## HfN (P63/mmc, no. 194), uniaxial strain ε = +3.6% along [0001]
r2SCAN meta-GGA results
remark: without LO-TO splitting
highest optical phonon frequency at Γ: 584 cm⁻¹

## ZrN (P63/mmc), -0.5% uniaxial strain along [0001]
SevenNet-l3i5 (machine-learned potential) results
remark: without LO-TO splitting
highest optical phonon frequency at Γ: 740 cm⁻¹

## ZnO (F-43m, no. 216), biaxial ε_∥ = -0.5%, (111) plane
LDA+U results
remark: without LO-TO splitting
highest optical phonon frequency at Γ: 432 cm⁻¹
observed: ZnO (P63mc): highest zone-centre phonon = 552 cm⁻¹ (the silent B1 mode, at 10 K, by inelastic neutron scattering, on a single crystal)

## InGa3SeS3 (P3m1, no. 156), uniaxial strain ε = -1% along [0001]
PBE+D3(BJ) results
remark: without LO-TO splitting
highest optical phonon frequency at Γ: 336 cm⁻¹

## MgCuSbBr (P4/mmm)
PET-OMat-S (machine-learned potential) results
remark: without LO-TO splitting
highest optical phonon frequency at Γ: 207 cm⁻¹

## PtS (P42/mmc, no. 131), +3% (100) biaxial strain, out-of-plane dimension fixed
MACE-MPA-0 (machine-learned potential) results
remark: without LO-TO splitting
highest optical phonon frequency at Γ: 352 cm⁻¹

## Mg2SnSiN4 (I-4, no. 82), uniaxial strain ε = +0.75% along [100]
PET-OMat-S+D3(BJ) (machine-learned potential) results
remark: without LO-TO splitting
highest optical phonon frequency at Γ: 765 cm⁻¹

## Ti4C3N (Pm-3m, no. 221)
GGA-PBEsol results
remark: without LO-TO splitting
highest optical phonon frequency at Γ: 603 cm⁻¹

## GeSi3 (R3m, no. 160), biaxial ε_∥ = -2.4%, (0001) plane
Tersoff (force field) results
remark: without LO-TO splitting
highest optical phonon frequency at Γ: 547 cm⁻¹
observed: Si0.75Ge0.25 (diamond-type random alloy, Fd-3m): highest zone-centre phonon = 502 cm⁻¹ (film, 300 K, Raman scattering)

## HgS (P63mc, no. 186)
Stillinger-Weber (force field) results
remark: without LO-TO splitting
highest optical phonon frequency at Γ: 349 cm⁻¹
observed: HgS (cinnabar, P3121): highest zone-centre phonon = 347.6 cm⁻¹ (powder, Raman spectroscopy)

## In2PAs (P-4m2, no. 115)
GGA-PBEsol results
remark: without LO-TO splitting
highest optical phonon frequency at Γ: 295 cm⁻¹

## Mg2TiSiO6 (R3)
GGA-PBEsol results
remark: without LO-TO splitting
highest optical phonon frequency at Γ: 718 cm⁻¹

## wurtzite InN, biaxial ε_∥ = +3%, (0001) plane
PBE+D3 results
remark: without LO-TO splitting
highest optical phonon frequency at Γ: 516 cm⁻¹
observed: InN (F-43m): highest zone-centre phonon = 457 cm⁻¹ (film, Raman scattering)

## YZrCl2, sheet, ε_biax = +1.2% in plane
PET-MAD-S 1.6 (machine-learned potential) results
remark: without LO-TO splitting
highest optical phonon frequency at Γ: 295 cm⁻¹

## B1 LiH, applied [110]–[001] shear of +5.4%
GGA-PBEsol results
remark: without LO-TO splitting
highest optical phonon frequency at Γ: 630 cm⁻¹
observed: unstrained LiH (Fm-3m): highest zone-centre phonon = 592 cm⁻¹ (zone-centre TO phonon)

## CuCoNi2 (R-3m, no. 166)
PET-OMat-S (machine-learned potential) results
remark: without LO-TO splitting
highest optical phonon frequency at Γ: 289 cm⁻¹

## Li3Ag3PAs (P3m1, no. 156)
MACE-MPA-0 (machine-learned potential) results
remark: without LO-TO splitting
highest optical phonon frequency at Γ: 364 cm⁻¹

## hexagonal CdTe
RPBE+D3 results
remark: without LO-TO splitting
highest optical phonon frequency at Γ: 137 cm⁻¹
observed: CdTe (F-43m): highest zone-centre phonon = 141 cm⁻¹ (Raman scattering)

## TiTa2Al9 (Fmmm, no. 69), biaxial ε_∥ = +1.5%, (001) plane
GGA-PBEsol results
remark: without LO-TO splitting
highest optical phonon frequency at Γ: 362 cm⁻¹

## Ba2SrTi3O9 (Pmm2, no. 25), +2% axial strain along [010] at fixed cross-section
GGA-PBE results
remark: without LO-TO splitting
highest optical phonon frequency at Γ: 662 cm⁻¹

## Mg5ZnO6 (P31m, no. 157), pressure: 5 GPa
GGA-PBEsol results
remark: without LO-TO splitting
highest optical phonon frequency at Γ: 595 cm⁻¹

## CoPtPdRu (Pmmm, no. 47)
PET-OMat-S (machine-learned potential) results
remark: without LO-TO splitting
highest optical phonon frequency at Γ: 217 cm⁻¹

## RuCoTiSi6 (Imm2)
SevenNet-l3i5 (machine-learned potential) results
remark: without LO-TO splitting
highest optical phonon frequency at Γ: 425 cm⁻¹

## rock-salt VN (Fm-3m, no. 225)
PET-MAD-S 1.6 (machine-learned potential) results
remark: without LO-TO splitting
highest optical phonon frequency at Γ: 352 cm⁻¹

## ThPd2H2 (P6/mmm), on the lattice of ThNi2H2
r2SCAN meta-GGA results
remark: without LO-TO splitting
highest optical phonon frequency at Γ: 1603 cm⁻¹

## Li2CdSn (Fm-3m, no. 225)
r2SCAN meta-GGA results
remark: without LO-TO splitting
highest optical phonon frequency at Γ: 304 cm⁻¹

## CsVBr3 (P63/mmc), +4.5% biaxial strain in the (10-10) plane
GGA-PBEsol results
remark: not the ground state; without LO-TO splitting
highest optical phonon frequency at Γ: 272 cm⁻¹

## Mg2AlTaO6 (Fm-3m, no. 225)
r2SCAN+rVV10 results
remark: without LO-TO splitting
highest optical phonon frequency at Γ: 986 cm⁻¹

## K4SrSe2I2 (P4/mmm, no. 123)
GGA-PBEsol results
remark: without LO-TO splitting
highest optical phonon frequency at Γ: 207 cm⁻¹

## TiHfCN (P4/mmm), -0.8% uniaxial strain along [001]
GGA-PBEsol results
remark: without LO-TO splitting
highest optical phonon frequency at Γ: 622 cm⁻¹

## AlPO4 (I-4, no. 82), -2.25% (001) biaxial strain, out-of-plane dimension fixed
MACE-MPA-0 (machine-learned potential) results
remark: without LO-TO splitting
highest optical phonon frequency at Γ: 1072 cm⁻¹

## ScLuAl2O6 (P-3m1, no. 164)
r2SCAN meta-GGA results
remark: without LO-TO splitting
highest optical phonon frequency at Γ: 824 cm⁻¹